tetragonal Li$_{2}$VNbO$_{6}$ (P4/m) | PBE | harmonic mean of the directional hole effective masses: 1.810 mₑ
monoclinic Sn$_{3}$GeSi$_{2}$N$_{8}$ (Pm), under biaxial strain of +1% in the (001) plane | PBEsol | calculated min. direct gap: 0.981 eV
SnGeO4 (Cmmm), +2.25% shear strain between [010] and [001] | PBE+D3(BJ) | calculated electronic band gap: 0.6 eV
rutile GeO2 (P42/mnm), +2.4% biaxial strain in the (001) plane | PBEsol (remark: without LO-TO splitting) | ω$_{max}$(Γ): 777 cm⁻¹; vs lab value: unstrained GeO2 (rutile, P42/mnm): highest zone-centre phonon = 870 cm⁻¹ (single crystal, nonpolarized backscattering Raman)
tetragonal CaPbTe$_{2}$ (P4/mmm), under biaxial strain of +1.6% in the (001) plane | PBE | calculated electronic band gap: 1.0 eV
tetragonal Cd$_{3}$SeTe$_{2}$ (I4/mmm) | PBEsol | calculated electronic band gap: 0.0 eV
orthorhombic Re$_{2}$FeCu (Pmm2), uniaxial [001] strain of -2.4% | PBE | lattice constant a: 2.704 angstrom | unit-cell parameter b: 4.292 angstrom | unit-cell edge length c: 4.570 angstrom | volumetric mass density: 15.40 g/cm³ | nearest-neighbor distance averaged over all atoms: 2.628 angstrom | shortest Cu–X distance (X in the first shell): 2.637 angstrom
WPI, 2D form, ε$_{biax}$ = +3% in plane | r2SCAN | E$_{strained}$ − E$_{unstrained}$: 16.57 meV per atom | mean normal membrane stress (tension positive): 2.692 N/m